| crystal | symmetry | case | measured | theory | remark | result |
|---|---|---|---|---|---|---|
| half-Heusler MgCuSb (110) | - | - | - | RPBE | - | DFT (RPBE) adsorption energy for Cl* -1.583 eV |
| triclinic Sr4BiRuV6O22 | #1 | - | - | r²SCAN | - | mean atomic volume 13.8 A^3/atom |
| orthorhombic barium gallium oxide (Ba2Ga6O11) | #58 | - | - | r²SCAN | - | shear modulus 52 GPa; Young's modulus of elasticity 134 GPa |
| Y3Ge5 | Fdd2 | (010) surface | - | r²SCAN | - | surface formation energy 0.82 J m-2 |
| Sc3Al5O12 | Ia-3d | - | - | HSE06 | - | calculated minimum direct energy gap 5.90 eV; mass density 3.87 g/cm^3; decomposition energy ΔEd (compound minus competing phases) 32 meV per atom |
| V5Co | Cmmm | dilute Cu solute | - | r²SCAN | - | solution enthalpy ΔH_sol of copper 0.29 eV; enthalpy of solution of Cu at saturation 0.29 eV; ΔV_rel(Cu) 2.3 Å^3; change in heat of solution ΔH_sol on going from the elemental reference to saturation 0.00 eV |
| K2NiF4-type Ba2ZrO4 | - | Ag in an interstitial position (Ag_i) | - | r²SCAN | may include the filling of a band | binding energy of a single interstitial Ag atom -4.89 eV |
| pyrochlore Y2Mn2O7 | - | - | volume 11.03 Å³/atom (diffraction) | r2SCAN+rVV10 | - | mean atomic volume 10.9 A^3/atom |
| monoclinic Re-Fe compound Re7Fe3 | #4 | - | - | r²SCAN | - | E_f 0.08 eV per atom |
| cubic Ti4BC3 | #221 | - | - | r²SCAN | - | E_f -0.81 eV per atom |
| monoclinic SrAlSiN3 (001) | #4 | - | - | HSE06, as a correction to r2SCAN+rVV10 | about 0.3 eV more on a face of like energy | IP (HSE06) 3.62 eV; electron affinity χ of the lowest-energy surface calculated with HSE06 -1.01 eV |
| monoclinic SrZrGe2O7 | #14 | - | - | r2SCAN+rVV10 | - | E_f -2.71 eV per atom |
| orthorhombic Sr-Ag-Cd compound Sr4Ag3Cd | #25 | - | - | r²SCAN | - | bulk modulus 29 GPa |
| orthorhombic SbAsSe3 (001) | #62 | slab: large | - | the study of adsorption in HSE06 (starting from r2SCAN+rVV10's structures) | - | HSE06 adsorption energy of CO -0.01 eV |
| β-Ga2O3 | - | - | linear thermal expansion coefficient 7 10⁻⁶/K | fully quasi-harmonic phonons in HSE06 (with r2SCAN's k-mesh correction) | - | αV/3 (300 K, full QHA, HSE06) 5.3 10⁻⁶/K |
| rhombohedral Er-Zr-Fe compound ErZr2Fe9 (10-17) | #166 | - | - | r²SCAN | - | surface formation energy 2.30 J m-2 |
| hexagonal Sc-Co-Ir compound Sc2Co3Ir (10-12) | #194 | - | - | r²SCAN | - | surface formation energy 2.10 J m-2 |
| monoclinic mercury thallium telluride (Hg6Tl2Te) | #15 | - | - | HSE06 | - | calculated energy band gap 0.11 eV |
| Hf4Co2In5 | Pbam | (100) surface | - | r²SCAN | - | surface formation energy 0.97 J m-2 |
| trigonal Mg-Ga compound Mg7Ga | #164 | no spin | - | r²SCAN | - | mean atomic volume 21.4 A^3/atom |
| Cu16Cd7ZnSn8S32 | I-42m | - | - | r2SCANh | - | magnetic moment 0.00 μ_B/atom |
| orthorhombic BaB2O4 | #60 | - | - | r²SCAN | - | elongation ratio of the Wulff shape 1.533; equilibrium crystal shape (ECS) flatness 1.58; area fraction of the dominant facet family in the Wulff shape 41 %; average surface energy of the equilibrium crystal shape 0.45 J m-2; energy of formation of a 5 nm nanocrystal -2.825 eV per atom; sphericity (Wulff construction) 0.82 |
| InSb3Se6 | P21/m | - | - | DD-RSH-CAM with spin-orbit coupling | - | calculated energy band gap 0.83 eV |
| orthorhombic magnesium zinc sulfide (MgZn2S3) | #36 | (100) slab | - | HSE06, as a correction to r2SCAN+rVV10 | - | HSE06 E_vac − E_VBM at the most stable surface 7.10 eV; E_vac − EC (HSE06) 3.22 eV |